Crystal & Symmetry & Case & Functional & Result & experiment \\
\hline
monoclinic Hf$_3$VO$_8$ & C2/m, no. 12 & +2% uniaxial deformation along [010] & GGA-PBEsol & lattice constant a 9.390 Å; lattice constant b 6.402 Å; lattice constant c 4.726 Å; density 8.351 g/cm³; mean distance to the nearest neighbour 1.994 Å; shortest distance from Hf to its first shell of neighbours 2.042 Å & - \\
cubic Cu$_2$NiSn & F$\bar{4}$3m, no. 216 & under an applied pressure of 5 GPa & GGA-PBE & lattice constant a 6.000 Å; density 9.364 g/cm³; mean distance to the nearest neighbour 2.598 Å; shortest distance from Ni to its first shell of neighbours 2.598 Å; longest distance from Ni to its first shell of neighbours 2.598 Å; change in volume -3.485 % & - \\
monoclinic Ga$_2$Al$_2$P$_3$As & Pm, no. 6 & +2.4% equibiaxial strain in (100) & GGA-PBEsol & lattice constant a 6.691 Å; lattice constant b 3.991 Å; lattice constant c 6.905 Å; density 3.463 g/cm³; mean distance to the nearest neighbour 2.386 Å; shortest distance from Al to its first shell of neighbours 2.390 Å & - \\
alpha-Ga$_2$O$_3$ & R$\bar{3}$c, no. 167 & -2.4% uniaxial deformation along [11$\bar{2}$0] & GGA-PBEsol & lattice constant a 5.014 Å; lattice constant c 13.53 Å; density 6.452 g/cm³; mean distance to the nearest neighbour 1.915 Å; shortest distance from O to its first shell of neighbours 1.909 Å; longest distance from O to its first shell of neighbours 2.106 Å & unstrained Ga2O3 (alpha, R-3c): density = 6.44 g/cm³; unstrained Ga2O3 (α (corundum type), R-3c): a = 4.979, c = 13.429 Å (297 K, X-ray diffraction) \\
SrCaRu2O6 & I-42m & +1% biaxial strain in the (001) plane & GGA-PBE & lattice constant a 5.544 Å; lattice constant c 7.932 Å; density 5.801 g/cm³; mean distance to the nearest neighbour 2.097 Å; shortest distance from Ca to its first shell of neighbours 2.423 Å; longest distance from Ca to its first shell of neighbours 2.423 Å & - \\
monoclinic Co$_2$GeSi & P2$_1$, no. 4 & +2% uniaxial deformation along [100] & GGA-PBEsol & lattice constant a 4.564 Å; lattice constant b 4.450 Å; lattice constant c 4.460 Å; density 8.015 g/cm³; mean distance to the nearest neighbour 2.319 Å; shortest distance from Co to its first shell of neighbours 2.298 Å & - \\
cubic double perovskite Ba$_2$CaOsO$_6$ & - & under an applied pressure of 3 GPa & GGA-PBE & lattice constant a 8.370 Å; density 6.807 g/cm³; mean distance to the nearest neighbour 2.172 Å; shortest distance from Ca to its first shell of neighbours 2.251 Å; longest distance from Ca to its first shell of neighbours 2.251 Å; change in volume -2.497 % & Ba2CaOsO6 (B-site ordered cubic double perovskite, Fm-3m) at ambient pressure: a = 8.362 Å (powder, 280 K, Rietveld refinement) \\
spinel ZnCr$_2$S$_4$ & Fd$\bar{3}$m, no. 227 & FM ordering & GGA-PBE & lattice constant a 10.03 Å; density 3.914 g/cm³; mean distance to the nearest neighbour 2.370 Å & ZnCr2S4 (cubic spinel, Fd-3m): a = 9.983 Å (powder, 300 K, X-ray diffraction); ZnCr2S4 (kalininite, spinel, Fd-3m): density = 4.045 g/cm³ (natural mineral with minor Cu, V and Sb, calculated from X-ray cell) \\
trigonal ScGe$_2$SbTe$_5$ & P3m1, no. 156 & under an applied pressure of 2 GPa & rev-vdW-DF2 & lattice constant a 4.158 Å; lattice constant c 16.80 Å; density 6.272 g/cm³; mean distance to the nearest neighbour 2.900 Å; shortest distance from Sb to its first shell of neighbours 2.949 Å; longest distance from Sb to its first shell of neighbours 3.231 Å & - \\
rhombohedral CdZnS$_2$ & R3m, no. 160 & - & GGA-PBEsol & lattice constant a 3.940 Å; lattice constant c 39.23 Å; density 4.570 g/cm³; mean distance to the nearest neighbour 2.391 Å & - \\
Si7C6Ge & R3m & at 8 GPa & rev-vdW-DF2 & lattice constant a 3.030 Å; lattice constant c 59.20 Å; density 3.613 g/cm³; mean distance to the nearest neighbour 1.904 Å; shortest distance from Si to its first shell of neighbours 1.856 Å; longest distance from Si to its first shell of neighbours 1.895 Å & - \\
hexagonal MoRe$_6$Co & P$\bar{6}$m2, no. 187 & - & GGA-PBEsol & lattice constant a 5.448 Å; lattice constant c 4.401 Å; density 18.67 g/cm³; mean distance to the nearest neighbour 2.678 Å & - \\